Computed values

Sn5Ge7 (P3), Ga substituting for Sn (next to 1 Ge and 3 Sn), 1 in 15
functional: HSE
ΔE_sub: 0.00 eV

orthorhombic Br₅Fr₄Rb (No. 71)
functional: GGA-PBEsol
volume per atom: 47.6 Å3/atom

orthorhombic RhRu₅Ta₂ (No. 38)
functional: GGA-PBEsol
N(E) within ~0.4 eV of E_F: 1.071 states/eV per atom
mixing enthalpy with respect to P63/mmc TaRh₃ and P63/mmc TaRu₃: -1.142 meV per atom

monoclinic AuSbSn₃ (No. 14), (100)-oriented surface, 9.6 Å thick layer
functional: MS-B86bl
work function φ: 4.17 eV

Heusler AlCo₂Nb (No. 225), Cd_Nb, 1/8 substitution
functional: GGA-PBEsol
ΔE_sub: 1.29 eV

orthorhombic AgInS₂ (No. 31), (100)-oriented surface, 8.2 Å thick layer
functional: HSE
calculated band gap: 2.15 eV
experiment: bulk AgInS2 (I-42d): band gap 1.87 eV (300 K)

tetragonal As₅In₈N₃ (No. 119)
functional: r²SCAN
cell length a: 8.057 Å
lattice constant c: 11.36 Å

Cu2GeTe3 (Cmc21)
functional: MACE-MPA-0 (machine-learned potential)
volume per atom: 27.8 Å3/atom

tetragonal Mo₄V₃ (No. 139)
functional: DFT-LDA
N(E) within ~0.2 eV of E_F: 0.589 states/eV per atom

orthorhombic IrPt₂Ru₃Sn₃Ti₃ (No. 44)
functional: r²SCAN
S-wave velocity of the polycrystalline material: 2.700 km s⁻¹
Debye temperature Θ_D from the average sound velocity: 358.8 K

tetragonal Al₂CS (No. 115), As_C, 1/8 substitution
functional: PET-OMAD-S (machine-learned potential)
ΔE_sub: -0.33 eV

rhombohedral La₂O₆PbSn (No. 146), N_O (3-fold site), 1/24 substitution
functional: r²SCAN
net spin magnetic moment per cell: 1 Bohr magnetons
maximum spin magnetic moment on a single atom: 0.335 Bohr magnetons

orthorhombic Sb₃Sn₄Te (No. 65), neutral V_Sb (site 1 of 2), 32-atom supercell, elemental reference states
functional: r²SCAN
defect formation energy: 0.90 eV

trigonal S₂SeTeZn₄ (No. 156), neutral Se_S (site 2 of 4), 48-atom supercell, elemental reference states
functional: rev-vdW-DF2
remark: doubtful: it includes the strain energy of another functional's geometry
defect formation energy: 0.45 eV

monoclinic Se₄V₃ (No. 12)
functional: HSE
calculated band gap: 0.00 eV

hexagonal SSeSn (No. 186)
functional: r²SCAN+D3(BJ)
directionally averaged hole effective mass (harmonic mean): 0.760 m_0